Calculations on Hf2PdTe3Se3 (R3) with rVV10 yield an atomic volume of 27.6 Å3/atom.
With DFT (PBEsol), we obtain for stannite copper zinc silicon sulfide (remark: without LO-TO splitting) a highest phonon wavenumber at q = 0 (without LO–TO splitting) of 496 cm-1.
Calculations on BaCo2As2 (Fmmm) with DFT (PBEsol) (remark: doubtful: it relaxed to a cell whose proportions differ from the given one's by over 8%) yield a calculated band-gap energy of 0.00 eV. In experiments on BaCo2As2 (I4/mmm), the band gap is 0 eV (metallic, no gap).
Calculations on Na2HgCl3I (P1) (cell parameters taken from Ag2HgCl3I) with DFT (PBEsol) (remark: without LO-TO splitting) yield a highest phonon wavenumber at q = 0 (without LO–TO splitting) of 252 cm-1.
Calculations on 3C-silicon carbide (+1.5% biaxial strain in (110), no Poisson relaxation) with r2SCAN meta-GGA yield a nearest-neighbor distance averaged over all atoms of 1.899 Å, a distance from silicon to the closest atom in its first coordination shell of 1.899 Å and a maximum first-shell Si–neighbour separation r_max of 1.912 Å.
With r2SCAN meta-GGA, we obtain for Pd2InHf (P4/mmm) a lowest optical phonon frequency at Γ (imaginary shown as negative) of 84.37 cm-1.
Calculations on TiTaSi (P4/nmm) with r²SCAN+SOC yield a D(E) averaged from about 0.4 eV below to about 0.4 eV above EF of 0.537 states/eV per atom.
Calculations on Ba2PdSe (R-3m) with WC yield a hole effective mass mh* harmonically averaged over directions of 0.369 m₀.
With r2SCAN meta-GGA, we obtain for Zr3Ti3Al2Si (P-62m) (cell parameters taken from Zr3Ti3Sn2Si) an intrinsic resistivity at 300 K of 106.1 μΩ cm.
With evGW0@r²SCAN, we obtain for wurtzite gallium nitride (uniaxial [11-20] strain of +2.4%, laterally clamped) (remark: doubtful: the result may have an error that comes from the set-up or the analysis) a calculated min. direct gap of 3.123 eV. Experimentally, unstrained GaN (2H, P63mc) has a band gap of 3.39 eV (300 K).
Calculations on TiW2Pt2Al3 (P4mm) with r²SCAN+SOC yield an atomic volume of 15.1 Å3/atom.
With PET-OMat-S (machine-learned potential), we obtain for ordered Cd0.25Mg0.75O (R-3m) a lowest optical phonon frequency at Γ (imaginary shown as negative) of 104.8 cm-1.
Calculations on InAl5GaP4Sb3 (Cm) with HSE06 hybrid DFT yield a largest normal-mode wavenumber at the simulation cell's Brillouin-zone center of 431.6 cm-1 and an energy relative to the composition-weighted average of InGa6P4Sb3 and InAl6P4Sb3 in their Cm forms of 5.869 meV/atom.
Calculations on BeCdSSe (Pmm2) with DFT-LDA yield a hole effective mass mh* harmonically averaged over directions of 0.331 m₀, a Hill shear modulus of 31.07 GPa, an aggregate Young's modulus Y (VRH) of 81.96 GPa, a Voigt-Reuss-Hill Poisson ratio ν_VRH of 0.319 and a polycrystalline longitudinal elastic wave velocity vl of 4.891 km/s.
Calculations on BaPtIn5 (P4/mmm) with DFT (PBEsol) yield a lowest optical phonon frequency at Γ (imaginary shown as negative) of 49.03 cm-1, an ab-plane electron-phonon resistivity at 300 K of 16.03 μΩ cm, a phonon resistivity ρph parallel to c at T = 300 K of 21.69 μΩ cm, an EPC constant λ of 0.423 and a mean free path of electrons at 300 K of 9.858 nm.
Calculations on SrCa2LaRu (P4/mmm) with HSE06 hybrid DFT yield a D(E) averaged from about 0.2 eV below to about 0.2 eV above EF of 0.742 states/eV per atom.
With DFT-LDA, we obtain for KGaO2 (potassium metagallate) (P6_3/mmc) a me* of 0.33 m₀.
With HSE06 hybrid DFT, we obtain for AgLi2LaP2 (P-3m1) (uniaxial strain ε = +3% along [0001]) an a-axis length of 4.245 Å, a lattice constant c of 7.085 Å, a volumetric mass density of 4.844 g/cm^3, a nearest-neighbor distance averaged over all atoms of 2.653 Å, a distance from phosphorus to the closest atom in its first coordination shell of 2.555 Å and a maximum first-shell P–neighbour separation r_max of 3.048 Å.
With vdW-DF-cx, we obtain for BaRu2Sn2 (I4/mmm) a D(E) averaged from about 0.2 eV below to about 0.2 eV above EF of 0.420 states/eV per atom.
Calculations on ordered Ta0.5Nb0.5Co3 (Fm-3m) with r²SCAN+rVV10 yield an atomic volume of 11.6 Å3/atom.
Calculations on ordered Sn0.5Ge1.5C (P3m1) (biaxially strained by +1.6% in the (0001) plane) with DFT (PBEsol) yield a D(E) averaged from about 0.2 eV below to about 0.2 eV above EF of 0.118 states/eV per atom, a total energy per atom referenced to zero strain of 5.551 meV/atom and an average in-plane stress (σxx + σyy)/2 (tensile > 0) of 3.348 GPa.
With RS-DDH, we obtain for SrLaZnNbO6 (P1) (cell parameters taken from BaLaZnNbO6) a calculated band-gap energy of 5.37 eV.
With DFT (PBEsol), we obtain for Zr2CN (R-3m) a D(E) averaged from about 0.2 eV below to about 0.2 eV above EF of 0.254 states/eV per atom, an average electron speed at the Fermi level of 8.208 10⁵ m/s, a Hill shear modulus of 181.4 GPa, an aggregate Young's modulus Y (VRH) of 439.0 GPa, a C11 of 490.5 GPa and a C12 of 126.5 GPa.
With r2SCAN meta-GGA, we obtain for Sc2S3 (C2/c) an a-axis length of 6.485 Å, a lattice parameter b of 10.96 Å, a lattice constant c of 6.361 Å, a volumetric mass density of 2.907 g/cm^3, a nearest-neighbor distance averaged over all atoms of 2.541 Å and a cell angle beta (conventional cell) of 109.9 °. Experimentally, Sc2S3 (Fddd) has a density of 2.917 g/cm³ (x-ray).
Calculations on LaNiCu2 (R3m) with DFT (PBEsol) yield a heat of formation of -0.18 eV per atom.
Calculations on Ti4Al3 (P6/mmm) with r²SCAN+SOC yield a D(E) averaged from about 0.2 eV below to about 0.2 eV above EF of 0.533 states/eV per atom.
With GFN1-xTB (tight binding), we obtain for w-boron nitride (uniaxial strain ε = -2.4% along [11-20]) a calculated min. direct gap of 9.432 eV. Experiment gives BN (hexagonal (h-BN), P63/mmc) a smallest direct gap of 6.4 eV (film, 300 K, photocurrent spectroscopy).
With r2SCAN meta-GGA, we obtain for Rb2CaCl4 (I4/mmm) an atomic volume of 33.5 Å3/atom.
Calculations on HfTiSnO6 (P312) (at 4.5 gigapascals) with mTASK yield a calculated min. direct gap of 3.828 eV.
Calculations on In3Ga2Al2P7 (R3m) with r2SCAN meta-GGA yield a volumetric mass density of 3.958 g/cm^3, a nearest-neighbor distance averaged over all atoms of 2.401 Å, an a-axis length of 3.995 Å, a lattice constant c of 68.73 Å and a mean P-site bond distance (CN = 4) of 2.451 Å.
Calculations on HgInPTe (R3m) (+3% biaxial strain in the (10-10) plane, other dimensions held) with DFT (PBEsol) yield a D(E) averaged from about 0.2 eV below to about 0.2 eV above EF of 0.050 states/eV per atom, a total energy per atom referenced to zero strain of 19.18 meV/atom and an average in-plane stress (σxx + σyy)/2 (tensile > 0) of 3.238 GPa.
With SCAN0, we obtain for Sc3GaAl2N6 (P-3m1) a calculated band-gap energy of 3.13 eV.